r²SCAN predicts that rhombohedral Co3Mo (R-3m) has a net magnetic moment of 0.4 μB/atom.

HSE gives hexagonal BaGe5 (P6/mmm) a volume of 23 Å³/atom. Measurements on BaGe5 (Imma) find a volume of 23.24 Å³/atom (293 K, diffraction).